DFT results

Q: What does r2SCAN give for YCu2 in Imma?
A: The average volume per atom is 17.6 Å^3/atom.
Experiment gives it a volume of 18.07 Å³/atom (diffraction).

Task: estimate the r²SCAN+rVV10 result for W$_{15}$Sb$_{14}$ in P$\bar{3}$m1 (without spin polarization).
Answer: average volume per atom 22.6 Å^3/atom

Q: What does r²SCAN+rVV10 give for RuRhBiO$_6$ in Pc?
A: The average volume per atom is 11.5 Å^3/atom.

Q: What does r2SCAN give for Sc$_2$YGe in I4/mcm?
A: The average volume per atom is 23.4 Å^3/atom.